yttrium gallium carbide Y3GaC [No. 221] by DFT-LDA => V/N 22 Å3/atom
Ti3Al [P63/mmc] by DFT (PBEsol) => V/N 16 Å3/atom [experiment: volume = 16.72 Å³/atom (300 K, diffraction)]
ordered Cd0.25Mg0.25Zn0.5S [No. 156] by DFT (PBEsol) => V/N 21 Å3/atom
AlGaNP [Pm], 2 + 2 superlattice by MACE-MPA-0 (machine-learned potential) => V/N 16 Å3/atom
BaSrZr2O6 [Fm-3m] by CHGNet 0.3.0 (machine-learned potential) => V/N 15 Å3/atom
ZnAlPS [No. 160] by DFT (PBEsol) => V/N 20 Å3/atom
cesium indium chloride CsInCl3 [No. 225] by DFT (PBE) => V/N 35 Å3/atom
W4GeSi7 [Imm2] by r2SCAN meta-GGA => V/N 14 Å3/atom
ordered CsVI1.5Br1.5 [No. 187], superlattice with 1/1 periodicity by PET-OMat-S+D3(BJ) (machine-learned potential) => V/N 36 Å3/atom
ferroelectric LiNbO3 [No. 161] by DFT (PBE) => V/N 11 Å3/atom [experiment: volume = 10.62 Å³/atom (293 K, diffraction)]
zinc manganese selenide ZnMnSe2 [No. 156] by DFT (PBE) => V/N 25 Å3/atom
ordered Ga0.75Al0.25Sb0.5As0.5 [No. 38], superlattice with 1/1 periodicity by r2SCAN meta-GGA => V/N 26 Å3/atom
aluminum vanadium selenide AlVSe4 [No. 10] by PBE+D3(BJ) => V/N 20 Å3/atom
lithium zinc telluride Li2Zn3Te4 [No. 215] by PET-OMAD-S (machine-learned potential) => V/N 26 Å3/atom
ordered Ti2PI0.5Br0.5 [No. 187], superlattice with 1/1 periodicity by revTPSS => V/N 17 Å3/atom
Mn2Fe2Pt2CoNi [Pc], 2 + 2 superlattice by MACE-MPA-0 (machine-learned potential) => V/N 13 Å3/atom
ordered Hg0.5Mg0.25Zn0.25Se0.5Te0.5 [No. 25], superlattice with 2/2 periodicity by PET-OMAD-S (machine-learned potential) => V/N 29 Å3/atom
face-centered cubic Pt by EAM (force field) => V/N 16 Å3/atom [experiment: volume = 15.08 Å³/atom (diffraction)]
Ta2WCo [Fm-3m] by DFT (PBE) => V/N 16 Å3/atom
ordered W0.5Mo0.5Se2 [No. 187] by rev-vdW-DF2 => V/N 21 Å3/atom
ordered PbSnSe0.5S0.5Te [No. 123], superlattice with 1/1 periodicity by DFT (PBE) => V/N 32 Å3/atom
fcc Cu by MACE-MPA-0 (machine-learned potential) => V/N 12 Å3/atom [experiment: volume = 11.49 Å³/atom (180 K, diffraction)]
Ag2Cu2NiPdSn2 [Pm], 1 + 1 superlattice by DFT (PBEsol) => V/N 15 Å3/atom
Heusler Co2FeGe [Fm-3m] by PET-OMat-S (machine-learned potential) => V/N 12 Å3/atom